compound, space group, case, measured, functional, remark, result
As2Ge2Zr5, Cmce, (100) surface, -, r2SCAN meta-GGA, -, vacuum work function 4.36 eV
Ag2MgZn, Fm-3m, -, -, r2SCAN+rVV10, -, bulk modulus 93 GPa
Nb2O4Sr, Pbcm, -, -, r2SCAN+rVV10, -, bulk modulus 164 GPa
Ca3Tl5, Cmcm, -, -, r2SCAN+rVV10, -, bulk modulus 39 GPa
Cu2HgSe2SnTe2, C2, (100) surface, -, r2SCAN meta-GGA, -, ionisation energy 4.88 eV
ErPt5, P6/mmm, (21-31) surface, -, r2SCAN meta-GGA, -, surface energy 1.57 J m⁻²
SbTbTe, P4/nmm, -, -, r2SCAN+rVV10, -, shear modulus 34 GPa; E 88 GPa
Ir2OY6, P2_1/c, -, -, r2SCAN meta-GGA, -, formation energy -1.22 eV per atom
CrMn2AlB4, Pmmm, (103) surface, -, r2SCAN meta-GGA, -, vacuum work function 4.73 eV
Ag8As8O32SnSr7, P1, -, -, HSE06 hybrid DFT, -, formation energy -1.62 eV per atom
MgTe2Zn, P-4m2, -, -, HSE06 hybrid DFT, -, calculated lowest direct bandgap 2.49 eV; calculated E_gap with SO coupling 2.20 eV
CaGe(PO4)2, C2/c, -, -, r2SCAN meta-GGA, -, formation energy -2.52 eV per atom
ZrOSe, P213, -, -, r2SCANh, -, calculated lowest direct bandgap 3.62 eV; calculated E_gap with SO coupling 2.84 eV; volumetric mass density 6.23 g/cm3; formation energy with respect to competing phases 37 meV atom⁻¹
B2CrTa2, P4/mbm, -, -, r2SCAN meta-GGA, -, formation energy -0.73 eV per atom
ZnMoN2, P63mc, compare: mixture, -, PBEsol against the same mixture relaxed again, -, formation energy with respect to competing phases (PBEsol) -27 meV atom⁻¹
Ir2MnTi, P4/mmm, -, -, r2SCAN meta-GGA, -, largest atomic magnetic moment 3.68 Bohr magnetons; Js 0.00 T; magnitude of the spin polarization at the Fermi level 0.00 %; energy gain of the FM state over the most stable alternative spin configuration -136 meV per magnetic atom
OZr3, R32, -, -, r2SCAN meta-GGA, -, elongation of the Wulff polyhedron 1.05; equilibrium morphology flatness 1; average surface energy γ_avg of the Wulff particle 1.857 J m⁻²; E_form (5 nm NP) -1.256 eV per atom; sphericity of the Wulff shape 0.95
As2CdSr2, Cmc2_1, -, "volume = 28.52 Å³/atom (150 K, diffraction)", r2SCAN meta-GGA, -, volume per atom 29.0 Å³/atom
IrMg2NiO6, P2_1/c, neutral O monovacancy, -, r2SCAN meta-GGA, -, change in total cell magnetization due to one vacancy -1.98 Bohr magnetons
Hg2MgSTe2, Cmc2_1, -, -, "the study of doping limits (r2SCAN+rVV10, against HSE06's band edges)", -, p-type pinning energy relative to the VBM -0.03 eV
Mg2Pb, Pnma, -, -, r2SCAN meta-GGA, -, calculated VBM–CBM gap 0.00 eV
Ba4O6Zr, R-3c, -, -, r2SCAN meta-GGA, -, self-trapped hole level depth 1.37 eV; EST (hole) 0.407 eV
Hf2La2O7 pyrochlore, -, -, -, an estimate of Ce³⁺'s light (PBEsol ΔSCF and a learned potential's force constants), -, estimated ΔE_Stokes(Ce³⁺) 0.14 eV; estimated PL linewidth of each Ce(III) doublet component at T = 300 K 152 meV
Co2FeGa, Fm-3m, (210) surface, -, r2SCAN meta-GGA, -, surface energy 2.45 J m⁻²
full-Heusler Ni2SnTi, -, "(331) surface, NSP calculation", -, r2SCAN meta-GGA, -, vacuum work function 4.55 eV
O2SnSr, Pmmn, -, -, DD-r2SCANH with spin-orbit coupling, -, excess of the smallest direct bandgap over the fundamental bandgap at the DD-r2SCANH level 0.10 eV
CaCu2O4, I4_1/a, -, -, derived from a search for surface states (r2SCAN), may differ on a face or cut of like energy, surface-to-bulk band gap ratio (semilocal DFT) 91 %
AlGeTe, R-3m, (0001) surface, -, the study of adsorption in HSE06 (starting from r2SCAN+rVV10's structures), at this coverage, HSE06 ΔE_ads(H) 1.42 eV
O32Si7SnSr16, P1, -, -, r2SCAN0, -, volume per atom 14.1 Å³/atom
C4MgSc3, Immm, -, -, r2SCAN meta-GGA, -, bulk modulus 146 GPa
PbGeTeO6, P312, (0001) surface, -, r2SCAN+rVV10, may be polar, surface energy 1.72 J m⁻²
Ag2CdGeS2Se2, C2, -, -, r2SCAN+rVV10, -, volumetric mass density 5.35 g/cm3; formation energy with respect to competing phases 18 meV atom⁻¹; crystal binding energy relative to isolated atoms 3.27 eV per atom